Calculated properties

formula  symmetry  case  experimental value  method  result
hexagonal ReB2  -  -  a = 2.899, c = 7.475 Å (powder, 300 K, X-ray diffraction)  r²SCAN  unit-cell parameter a 2.905 Å; unit-cell edge length c 7.480 Å
ZrGeTe4  Cmc21  Sb substituting for Te (site 1 of 4), 1 in 24  -  r2SCAN+D3(BJ)  unit-cell parameter a 3.971 Å; b-axis lattice constant 16.23 Å; unit-cell edge length c 11.08 Å; ⟨dNN⟩ (dopant site, 3-fold coordination) 2.919 Å; relative change in volume per atom -0.726 %